We ran PET-OMAD-S+D3(BJ) (machine-learned potential) on rocksalt potassium fluoride (+1% uniaxial strain along [001]) and found that its average volume per atom is 18.0 Å³/atom. In the lab, unstrained KF (Fm-3m) shows a volume of 19.11 Å³/atom (diffraction).
We ran vdW-DF-C09 on Fe2Ni in #225 (remark: without LO-TO splitting) and found that its top zone-centre optical mode is 234 cm⁻¹.
When Cd5ZnSSe5 in Cm (+2.4% uniaxial strain along [010], other dimensions held) is calculated with DFT-r2SCAN, the average electron effective mass is 0.10 m_0.
When ytterbium(II) sulfide in #225 (on the lattice of YbSe) is calculated with DFT-r2SCAN (remark: without LO-TO splitting), the top zone-centre optical mode is 162 cm⁻¹. Experimentally, unstrained YbS (Fm-3m) has a zone-centre TO phonon of 195 cm⁻¹ (300 K).
We ran DFT-PBEsol on NbTaCN in #156 (-2.4% biaxial strain in the (11-20) plane) and found that its strain perpendicular to the (11-20) plane is 4.135 %.
We ran WC on Na6PBi in #187 (+2.25% biaxial strain in the (0001) plane) and found that its frequency of the lowest Γ-point optical mode (negative values denote imaginary frequencies) is 54.58 cm⁻¹.
When 3C-carborundum (-1.5% uniaxial strain along [001], other dimensions held) is calculated with GW (G0W0@LDA), the calculated smallest valence-to-conduction band gap at the same k-point is 5.662 eV. In the lab, unstrained SiC (3C, F-43m) shows a smallest direct gap of 6.0 eV (298 K).
When ordered Ge1.5Si1.5N4 in #174 (+1% uniaxial strain along [0001], other dimensions held) is calculated with DFT-PBEsol, the frequency of the lowest Γ-point optical mode (negative values denote imaginary frequencies) is 135.7 cm⁻¹ and the average high-frequency dielectric constant is 4.755.
When ordered Sn0.5Ge0.5 in #216 is calculated with RPBE, the density of states within about 0.2 eV of the Fermi energy is 0.062 states/eV per atom.
We ran DFT-PBE on Al3ScO6 in #6 and found that its average electron effective mass is 0.55 m_0.
We ran EAM (force field) on Al5CuMoW in #123 and found that its bulk elastic modulus is 97 GPa.
When Au2SrSe4 in #88 is calculated with HSE06@PBE, the calculated smallest valence-to-conduction band gap at the same k-point is 0.951 eV.
We ran MACE-MPA-0 (machine-learned potential) on CdIn2SnO6 in P-6m2 and found that its G_VRH is 16.81 GPa, its isotropic Young's modulus in the Voigt–Reuss–Hill (VRH) scheme is 47.56 GPa, its elastic constant C11 is 184.3 GPa, its elastic constant C12 is 175.1 GPa, its elastic constant C13 is 60.87 GPa and its elastic constant C33 is 71.55 GPa.
We ran DFT-PBEsol on an ultrathin sheet of GST-124 (+1% uniaxial strain in its plane, at right angles to a shortest lattice vector) (remark: doubtful) and found that its EA is 4.26 eV.
When ordered Hf0.5Zr0.5C in #74 is calculated with DFT-PBEsol, the volumetric mass density is 9.771 g cm⁻³, the ⟨dNN⟩ is 2.314 Å, the lattice parameter along the a axis is 6.561 Å, the b lattice parameter is 9.278 Å and the c-axis length is 6.560 Å.
When silver pyrovanadate in #164 is calculated with DFT-r2SCAN, the average volume per atom is 15.6 Å³/atom.